Simulation summary

orthorhombic ordered Na0.5Li0.5MgF3 (Amm2, #38) (+1% equibiaxial strain in (100)) was studied in r2SCAN, where its theoretical E_gap equals 8.06 eV.
rhombohedral ordered InTe0.5Se0.5 (R3m, #160) was studied in PBEsol0, where its theoretical E_gap equals 0.90 eV.
Within PBE0, In2Ga3AlAs6 (P3m1) (+1% biaxial strain in the (0001) plane, other dimensions held) is found to have a theoretical E_gap of 1.38 eV.
Within PBE, tetragonal CaCdBe6S8 (P-42m, #111) is found to have a theoretical E_gap of 3.02 eV.
ZB InP (+3.6% [110]/[001] shear strain) was studied in PBE+D3(BJ), where its theoretical E_gap equals 0.42 eV. Measurements on unstrained InP (sphalerite, F-43m) find a band gap of 1.35 eV (at Γ).
Within HSE06, cubic YAlO3 (Pm-3m, #221) (lattice fixed to that of LaAlO3) is found to have a theoretical E_gap of 4.25 eV.
Within GW (G₀W₀@PBE), orthorhombic ordered Hf0.5Zr0.5O2 (Cmmm, #65) is found to have a theoretical E_gap of 5.15 eV.
In4Te2SeS (P3m1) was studied in HSE06@PBE, where its theoretical E_gap equals 0.47 eV.
cubic ordered Sn0.75Si0.25C (P-43m, #215) (-2.4% equibiaxial strain in (001)) was studied in PBE, where its theoretical E_gap equals 1.54 eV.
cubic CsPbBr3 (Pm-3m) (+1.5% shear strain between [001] and [110]) was studied in HSEsol, where its theoretical E_gap equals 2.35 eV.
orthorhombic ordered CsPbBr2.5I0.5 (Cmmm, #65) (+1.6% equibiaxial strain in (010)) was studied in PBE, where its theoretical E_gap equals 1.55 eV.
Within LDA, SnSi2C3 (I-4m2) is found to have a theoretical E_gap of 1.16 eV.
Within HSE06@PBE, tetragonal Si3GeSn2 (I-4m2, #119) is found to have a theoretical E_gap of 0.80 eV.
Within HSE06, triclinic Ag3VO4 (P-1, #2) (+3% (001) biaxial strain, out-of-plane dimension fixed) is found to have a theoretical E_gap of 2.19 eV.
orthorhombic SiSe2 (Ibam, #72) was studied in PBE+D3(BJ), where its theoretical E_gap equals 1.47 eV. When SiSe2 (phase not stated) is measured, the band gap is 2.4 eV.
A 2D sheet of ZrCl was studied in PBEsol, where its theoretical E_gap equals 0.00 eV.
Within rev-vdW-DF2, trigonal MnSnN2 (P3m1, #156) (-0.75% equibiaxial strain in (0001)) is found to have a theoretical E_gap of 0.00 eV.
Within HSE06@PBE, trigonal Na2SeO3 (P321, #150) is found to have a theoretical E_gap of 5.36 eV.
cubic IrIn6Si2O8 (Fm-3m, #225) (-3.6% (001) biaxial strain, out-of-plane dimension fixed) was studied in revTPSS, where its theoretical E_gap equals 0.00 eV.
Within HSE06@PBE, triclinic ordered Na3.5Li0.5B2O5 (P1, #1) (-2% equibiaxial strain in (001)) is found to have a theoretical E_gap of 5.44 eV.
Within GW (G₀W₀@PBE), cubic BaTiO3 (+3% equibiaxial strain in (110)) is found to have a theoretical E_gap of 2.70 eV. As measured, unstrained BaTiO3 (Pm-3m) has a band gap of 3.41 eV (thermal gap from high-temperature equilibrium conductivity (above 600 C), conductivity minimum vs PO2).
Within r2SCAN+D3(BJ), rhombohedral YLuSe2F2 (R-3m, #166) (-1.6% equibiaxial strain in (0001)) is found to have a theoretical E_gap of 1.95 eV.
rhombohedral Mn2NH (R-3m, #166) (lattice fixed to that of Mn2NF) was studied in HSEsol, where its theoretical E_gap equals 0.00 eV.
wurtzite MgO (P63mc) was studied in GW (G₀W₀@PBE), where its theoretical E_gap equals 5.67 eV. Experimentally, MgO (Fm-3m) has a band gap of 8.0 eV (probably optical gap).
Within GFN1-xTB (tight binding), a 2D sheet of ordered Mo0.5W0.5S2 (under an in-plane biaxial strain of +3%) is found to have a theoretical E_gap of 1.11 eV.
Within PBEsol0, monoclinic BiSbS3 (P2_1/m, #11) is found to have a theoretical E_gap of 1.53 eV.
Within LDA, orthorhombic TiO2 (Pca2_1, #29) (lattice fixed to that of ZrO2) is found to have a theoretical E_gap of 2.05 eV. When unstrained TiO2 (phase not stated) is measured, the band gap is 3.05 eV (at T above 800 K).
Within HSE06@PBE, monoclinic ordered Ge0.5Si0.5O2 (P2_1/c, #14) is found to have a theoretical E_gap of 4.56 eV.
Within optB88-vdW, rhombohedral BaHfH6 (R-3m, #166) (under 3 GPa) is found to have a theoretical E_gap of 0.00 eV.
Li2O (Fm-3m) (+3.6% biaxial strain in the (110) plane, other dimensions held) was studied in WC, where its theoretical E_gap equals 4.44 eV. As measured, unstrained Li2O (Fm-3m) has a band gap of 8.0 eV.
Within PW91, Ti3C2Si MAX phase is found to have a theoretical E_gap of 0.00 eV. Measurements on it find a band gap of 0 eV (a metal, no gap).
trigonal ordered In0.25Ga0.25Al0.5P (P3m1, #156) (+3% (0001) biaxial strain, out-of-plane dimension fixed) was studied in PBE0, where its theoretical E_gap equals 2.30 eV.